When BaLaAlHfO6 in #216 is calculated with r²SCAN, the ΔHf is -3.54 eV/atom.
We ran r2SCAN+U on BaCrO3(TeO3) in #4 and found that its ΔHf is -1.93 eV/atom.
We ran r2SCAN+U+rVV10 on Co4O5 in #2 and found that its ΔHf is -1.07 eV/atom.
We ran r²SCAN on GdRhH3 in Pm-3m and found that its ΔHf is -0.61 eV/atom.
When Mn5AlGe2 in #63 is calculated with r²SCAN, the ΔHf is -0.19 eV/atom.
We ran PBE on FeS4 in #14 and found that its ΔHf is -0.05 eV/atom.
When ScFeC in #189 is calculated with PBE, the ΔHf is -0.23 eV/atom.
When IrTe2Br in #51 is calculated with r2SCAN+rVV10, the ΔHf is -0.27 eV/atom.
We ran r²SCAN on AuIn2 in #42 and found that its ΔHf is -0.17 eV/atom. In experiments on AuIn2 (Fm-3m), the formation enthalpy is -18 kcal/mol (298.15 K).
When KLi2NbO4 in #121 is calculated with r²SCAN, the ΔHf is -2.50 eV/atom.
When phosphorus oxynitride in #19 is calculated with r²SCAN, the ΔHf is -1.27 eV/atom. Experiment gives PON (alloy, I-42d) a formation enthalpy of -371.7 kJ/mol (298 K, high-temperature solution calorimetry in sodium molybdate melt).
We ran r2SCAN+rVV10 on Cu3O2(ClO4)2 in #166 and found that its ΔHf is -0.18 eV/atom.